Bi2SbGaTe6 (Cm), +0.5% biaxial strain in the (100) plane by rev-vdW-DF2 → strain energy per atom 0.242 meV/atom, direction-averaged in-plane stress σip (positive for tension) 0.274 GPa
defect chalcopyrite ZnGa2Se4 (I-4), +1.5% shear strain between [110] and [001] by optB88-vdW → calculated minimum direct energy gap 1.250 eV [observed: unstrained ZnGa2Se4 (I-4): band gap 2.47 eV (powder, 295 K, diffuse reflectance)]
MgZnO2 (P3m1) by PBE → formation energy per atom -2.02 eV/atom
silver aluminate (P63/mmc) by GW (G0W0 from PBE) → calculated bandgap 2.77 eV [observed: AgAlO2 (orthorhombic β, Pna21): band gap 2.95 eV]
BaSrZr2O6 (P4/mmm) by r2SCAN (remark: doubtful) → orientationally averaged effective hole mass (harmonic average) 1.281 mₑ
Pt2Cu2Al (I4/mmm) by PBE → cell volume per atom 13.8 Å^3/atom
PtPd2NiSi4 (Pm), -1.5% biaxial strain in the (001) plane by LDA → DOS near EF (about ±0.2 eV) 0.310 states/eV per atom, strain energy per atom 5.191 meV/atom, direction-averaged in-plane stress σip (positive for tension) -4.144 GPa
La2ScFeO6 (R-3) by PBE (remark: doubtful: it includes the strain energy of another functional's geometry) → formation energy per atom -2.91 eV/atom